* ZrMo₂ Laves phase: vdW-DF3-opt2 unit-cell parameter a 7.563 Å [expt.: a = 7.596 Å (C15)]
* Cs₂PdSe₈ (space group I4₁/acd): revPBE+D3 enthalpy of formation -0.42 eV/atom
* K₂Au₂SnS₄ (space group P1̄): optB86b-vdW volume 26.7 Å3/atom [expt.: volume 26.85 Å³/atom (diffraction)]
* Tl₂TeBr₆ (space group P4/mnc): r2SCAN unit-cell parameter a 7.408 Å, lattice parameter c 11.112 Å [expt.: a = 7.468, c = 10.682 Å (diffraction)]